Simulation summary

Formula & Symmetry & Case & Functional & Result & observed \\
\hline
Ru4TiO8 & C2/m & - & r²SCAN & average DOS within approximately ±0.4 eV of the Fermi level 0.509 states/eV per atom & - \\
ZrTiN & Cmmm & - & r²SCAN & volume 14.2 Å^3/atom & - \\
Nb2ReZn & P4/mmm & - & HSE & volume 16.1 Å^3/atom & - \\
Zn3STe2 & Imm2 & - & HSE & calculated minimum direct band gap 2.071 eV & - \\
WZn2Ga & P4/mmm & - & HSE12s+SOC & calculated E_gap 0.00 eV & - \\
PbTe & P63/mmc & -1.6% uniaxial strain along [11-20] & PBEsol0 & volume 33.6 Å^3/atom & unstrained PbTe (Fm-3m): volume 33.61 Å³/atom (298 K, diffraction) \\
RaMg2SeS2 & Immm & - & TASK & calculated E_gap 3.62 eV & - \\
Ba2BiNbO6 & C2/m & -0.8% uniaxial strain along [001] & r²SCAN & lattice parameter along the a axis 10.45 Å; lattice parameter b 6.067 Å; lattice parameter c 6.062 Å; volumetric mass density 7.099 g/cm^3; avg. NN distance rNN 2.169 Å; distance from barium to the closest atom in its first coordination shell 2.688 Å & - \\